Computed values

hexagonal molybdenum phosphide by DFT-HSE06 (remark: doubtful: it includes the strain energy of another functional's geometry) -> formation energy per atom -0.7 eV per atom
Sc2O2S (P-3m1) by DFT-r2SCAN -> cell volume per atom 14 Å3/atom; vs experiment: Sc2O2S (P63/mmc): volume = 13.43 Å³/atom (diffraction)
trigonal Ga2CrS4 (P-3m1, No. 164) by r2SCAN+rVV10 (remark: without LO-TO splitting) -> highest optical phonon frequency at Γ 379 cm⁻¹
triclinic PbAgF6 (P-1, No. 2), lattice parameters set to AgSnF6 values by DFT-PBEsol (remark: without LO-TO splitting) -> highest optical phonon frequency at Γ 507 cm⁻¹
monoclinic MoCa2O5 (C2, No. 5), under 6 GPa pressure by DFT-PBEsol -> cell volume per atom 14 Å3/atom
AgHg2GaO4 (I-42m) by vdW-DF-cx (remark: doubtful: it relaxed to a cell whose proportions differ from the given one's by over 8%) -> cell volume per atom 15 Å3/atom
tetragonal SnCd2SiN4 (I-4, No. 82) by DFT-r2SCAN -> cell volume per atom 14 Å3/atom
γ-gallium selenide, +0.8% axial strain in the [1-100] direction by rev-vdW-DF2 -> elastic strain energy 0.401 meV atom⁻¹, uniaxial stress σ (positive in tension) 0.649 GPa